DFT results

In2B3N3P2 (R3m) by r2SCAN+rVV10 → volume 11.9 Å³/atom
rhombohedral Zn5CdSnO7 (R3m) by MACE-MPA-0 (machine-learned potential) → formation energy -1.40 eV/atom
trigonal PdFe5 (P-3m1) by PET-OMat-S (machine-learned potential) → volume 12.3 Å³/atom
rhombohedral YAg2NaCl6 (R3) by r2SCAN → volume 25.3 Å³/atom
hexagonal Pu2O3, +2.4% uniaxial deformation along [11-20] by r2SCAN+SOC → magnetic moment 1.94 μB/atom
Ta2W5 (R-3m) by EAM (force field) → elastic constant C44 120.4 GPa, Poisson's ratio (Hill average) 0.297, longitudinal speed of sound in a polycrystal 4.858 km/s, transverse speed of sound in a polycrystal 2.610 km/s, elastic Debye temperature 341.7 K
monoclinic C7H5IO2 (P21), 3 GPa by rVV10 (remark: doubtful) → electron effective mass 2.02 m_e
orthorhombic AuBaO2 (Cmmm) by PBEsol → density of states within about 0.2 eV of the Fermi level 0.477 states/eV per atom, shear modulus (Hill average) 26.03 GPa, Young's modulus (Hill average) 70.88 GPa, Poisson's ratio (Hill average) 0.361, longitudinal speed of sound in a polycrystal 3.732 km/s, transverse speed of sound in a polycrystal 1.739 km/s
monoclinic MoCoSe4 (P2/c) by PBEsol → formation energy -0.36 eV/atom
tetragonal Ba2PH (P4/nmm) by HSE06 → theoretical band gap 1.34 eV
cubic Ni2Sc (Fd-3m) by r2SCAN → volume 13.4 Å³/atom [lab value: volume = 13.72 Å³/atom (diffraction)]
MgSiO3 post-perovskite by DD-RSH-CAM → theoretical band gap 8.97 eV [lab value: MgSiO3 (enstatite, Pbca): band gap = 8.8 eV (300 K, normal-incidence specular reflectance)]